Calculated properties

compound; space group; case; theory; remark; highest zone-center phonon frequency [cm-1]; lab value
PbZn4Te2Se3; Cm; -; r²SCAN; without LO-TO splitting; 218; -
monoclinic SnGeSeTe; P21/m, No. 11; -; optB88-vdW; without LO-TO splitting; 190; -
rhombohedral Pt2Cu3; R-3m, No. 166; under biaxial strain of -2.4% in the (0001) plane; r²SCAN; without LO-TO splitting; 249; -
rhombohedral Rb3YCl6; R-3, No. 148; cell parameters taken from Rb3YBr6; HSE03; without LO-TO splitting; 238; -
monoclinic Sn2Pb2S2TeSe; Pm, No. 6; under uniaxial strain of -1.2% in the [100] direction; rVV10; without LO-TO splitting; 241; -
Heusler Co2MnGa; -; -; SevenNet-l3i5 (machine-learned potential); without LO-TO splitting; 240; Co2MnGa (Fm-3m): highest zone-centre phonon 260 cm⁻¹ (film, room-temperature infrared reflectance and transmittance)
monoclinic Ga2AlTe3; C2/m, No. 12; under uniaxial strain of +2.4% in the [010] direction; rVV10; without LO-TO splitting; 347; -
trigonal CdBe5S5Se; P3m1, No. 156; -; PET-OMAD-S (machine-learned potential); without LO-TO splitting; 642; -
LiCo2Si; Fm-3m; -; AM05; without LO-TO splitting; 561; -
Cs2InBiIBr5; P1; -; PET-OMat-S (machine-learned potential); without LO-TO splitting; 141; -
L10 TaIr; -; -; HSE06; without LO-TO splitting; 179; -
tetragonal YIrP2; I-4m2, No. 119; cell parameters taken from YNiP2; r²SCAN; without LO-TO splitting; 487; -
cubic ZnYScAl; F-43m, No. 216; -; HISS; without LO-TO splitting; 276; -
orthorhombic ordered AlP0.25As0.75; Amm2, No. 38; under 2 GPa pressure; r²SCAN; without LO-TO splitting; 419; -
monoclinic CaMg3Se4; Cm, No. 8; under 3 GPa pressure; r²SCAN; without LO-TO splitting; 332; -
VRhSb; F-43m; -; HSE06; "doubtful: the cells may be in different spin or electronic states, so their differences needn't come from the stated change; without LO-TO splitting"; 192; -